Calculated properties

[HSE12] monoclinic Zn₃HgBeSe₅ in C2, C2 order with 50% unlike pairs: calculated band-gap energy = 2.31 eV
[PBEsol] monoclinic MnTiO₄ in P2₁/c, -2% biaxial strain in the (001) plane: calculated band-gap energy = 0.56 eV
[HSE06] tetragonal Cu₂AuGeTe₄ in I4̄2m, +3% biaxial strain in the (001) plane, other dimensions held: calculated band-gap energy = 0.00 eV
[HSE06] triclinic SnAg₂SrS₃Se in P1, -1.5% uniaxial strain along [010]: calculated band-gap energy = 1.09 eV
[HSE06] Pb2MgSbBi in Cmc21 (remark: doubtful: the gap is so narrow that the bands may be crossed or inverted): calculated band-gap energy = 0.14 eV
[optB88-vdW] OsTe2Br12 in C2/m: calculated band-gap energy = 0.00 eV
[HSE06] rhombohedral Sc₂SeTe₂ in R3̄m: calculated band-gap energy = 0.81 eV
[HISS] Zr6AlSnC2 in Fm-3m, on the lattice of Ti6AlSnC2: calculated band-gap energy = 0.00 eV
[PBEsol] rhombohedral Zr₂WVC₄ in R3̄m, on the lattice of VWTi2C4: calculated band-gap energy = 0.00 eV
[MS0] monoclinic Mo₂V₇ in C2/m: calculated band-gap energy = 0.00 eV
[PBEsol] A15 V3Au in Pm-3n, +1% uniaxial strain along [110]: calculated band-gap energy = 0.00 eV [observed: unstrained V3Au (A15, Pm-3n): band gap = 0 eV (a metal, no gap)]
[rSCAN] monoclinic Si₇C in Pm, +3% biaxial strain in the (100) plane, other dimensions held: calculated band-gap energy = 0.00 eV
[r²SCAN] monoclinic CuAu₃Re in C2/c, on the lattice of MnAu3Cu: calculated band-gap energy = 0.00 eV
[HSEsol] B20 FeSi, -4.5% biaxial strain in the (110) plane: calculated band-gap energy = 1.28 eV [observed: unstrained FeSi (cubic B20, P213): band gap = 0.07 eV (single crystal, infrared reflectivity)]
[HSE06] RuIr6Ag3 in P3m1: calculated band-gap energy = 0.00 eV
[PBEsol] tetragonal SnFe₆Si in P4/mmm, no spin: calculated band-gap energy = 0.00 eV